CuZn2GaTe4 [I-42m], -1.6% biaxial strain in the (100) plane by MACE-MPA-0 (machine-learned potential) (remark: without LO-TO splitting) => highest-frequency Γ mode without LO–TO splitting 191 cm-1
N [Immm], at 1.5 GPa by r2SCAN+D3(BJ) => calculated smallest valence-to-conduction band gap at the same k-point 7.588 eV; vs expt.: N2 (Pa-3): optical gap 8.5 eV (film, 6 K, VUV absorption)
GaBNAs [Pmc21] by DFT-PBEsol (remark: without LO-TO splitting) => highest-frequency Γ mode without LO–TO splitting 847 cm-1
AgAlSnS4 [I-4], +1.6% biaxial strain parallel to (001) by DFT-r2SCAN (remark: without LO-TO splitting) => highest-frequency Γ mode without LO–TO splitting 449 cm-1